compound; space group; measured; theory; volume per atom [Å3/atom]
Cs2TlGdTe4; I-42m; -; r2SCAN+rVV10; 40
Sr2AlSbO6; R-3; -; r2SCAN; 12
Fe2Cr3O12; R32; -; r2SCAN+U; 16
Lu2Co3Si5; C2/c; -; r2SCAN; 14
Ag4GeS4; I-4; -; PBE; 21
La2OsO5; I4/m; -; PBE; 15
U3VSb5; P6_3/mcm; -; r2SCAN+rVV10; 25
VReAs2; P2_1/m; -; r2SCAN; 16
KI3; P-1; -; PBE; 61
V2CoB2; Immm; -; r2SCAN; 9
CsAuO2; Immm; -; r2SCANh; 25
AlBN2; I-42d; -; r2SCAN; 8
Mg3Se5I4; C2; -; HSE06+D3; 31
MnS (manganese sulfide); P4/nmm; MnS (F-43m): volume 21.95 Å³/atom (diffraction); r2SCAN; 21
MgMn2Cr2Se6; R-3; -; r2SCAN; 20
LiBa2AlSi2; Imm2; -; r2SCAN; 28
LiBe2CrO4; P3m1; -; r2SCAN+U; 8
Cs2C2O5; P21; -; r2SCAN; 18
MgIrPdGa; F-43m; -; PBE; 15
La3SmAl2; P21/m; -; r2SCAN; 30
CsScSn2S6; C2/m; -; PBE; 32
Rb3NiO4; I-42m; -; r2SCAN; 21
Zr2TiVO8; I-42m; -; r2SCAN; 10
GdAlO3 (gadolinium aluminate); I4/mcm; GdAlO3 (Pnma): volume 10.38 Å³/atom (295 K, diffraction); r2SCAN; 10